First-principles data

Formula; Symmetry; System; Functional; Result; lab value
Ca-Cd compound CaCd; Pm-3m; on the lattice of SrCd; DFT-PBEsol; phonon-limited resistivity at 300 K 16.6 μΩ cm; -
YAlN2; P4/nmm; -; DFT (r2SCAN); energy of formation -1.48 eV/atom; -
GaBNAs; P-6m2; -1% biaxial strain in the (0001) plane; PET-OMAD-S+D3(BJ) (machine-learned potential); volume 14.8 Å³/atom; -
half-Heusler lithium zinc nitride; -; +3% biaxial strain in the (111) plane; DFT (LDA); volume 9.6 Å³/atom; unstrained LiZnN (F-43m): volume = 9.67 Å³/atom (diffraction)
AuCu3-type ScGa3; -; -1.5% biaxial strain in the (111) plane; DFT (r2SCAN); volume 16.6 Å³/atom; unstrained ScGa3 (Pm-3m): volume = 17.17 Å³/atom (diffraction)
MgCu2-type BaRh2; -; -; DFT (LDA); volume 19.1 Å³/atom; -
zirconium titanium carbide ZrTiC; R3m; -; PET-MAD-S 1.6 (machine-learned potential); energy of formation -0.70 eV/atom; -
rutile tin dioxide; P42/mnm; -1.5% biaxial strain in the (001) plane; DFT-PBEsol; calculated smallest direct gap 1.054 eV; unstrained SnO2 (tetragonal, P42/mnm): band gap = 3.6 eV